{"formula": "full-Heusler Ga2RhLi", "xc": "r2SCAN meta-GGA", "volume [A^3/atom]": 13.5, "expt.": "volume = 13.55 Å³/atom (diffraction)"}
{"formula": "Mn3FeB2", "sg": "Fmm2", "case": "biaxial ε_∥ = +1%, (001) plane", "xc": "HSE12s", "volume [A^3/atom]": 8.5}
{"formula": "CdZnAg2Au4", "sg": "I4/mmm", "case": "[110] axis strained uniaxially by +2%", "xc": "PET-MAD-S 1.6 (machine-learned potential)", "volume [A^3/atom]": 17.5}
{"formula": "ScZrRuPt", "sg": "F-43m", "case": "-1% biaxial strain in the (001) plane", "xc": "r2SCAN meta-GGA", "volume [A^3/atom]": 17.5}
{"formula": "Sn2Pb3SeTe4", "sg": "I4mm", "case": "under an applied pressure of 3 GPa", "xc": "PET-OMat-S (machine-learned potential)", "volume [A^3/atom]": 31.3}
{"formula": "GaAlCu6", "sg": "P-6m2", "xc": "SCAN+rVV10", "volume [A^3/atom]": 11.8}
{"formula": "Al2Ni", "sg": "I4/mcm", "xc": "WC", "volume [A^3/atom]": 13.7}
{"formula": "cubic CaCsBr3", "case": "[001] axis strained uniaxially by -0.5%", "xc": "r2SCAN+D3(BJ)", "volume [A^3/atom]": 36.4}
{"formula": "MoZr3", "sg": "Immm", "xc": "EAM (force field)", "volume [A^3/atom]": 20.7}
{"formula": "TiPt4Al3", "sg": "P4/mmm", "xc": "HSE06 hybrid DFT", "volume [A^3/atom]": 14.7}
{"formula": "Cs4OBrI", "sg": "I4mm", "xc": "r2SCAN+D3(BJ)-ATM", "volume [A^3/atom]": 44.4}
{"formula": "Al3InN2As2", "sg": "Cm", "xc": "MACE-MPA-0 (machine-learned potential)", "remark": "doubtful: it relaxed to a cell whose proportions differ from the given one's by over 8%", "volume [A^3/atom]": 16.8}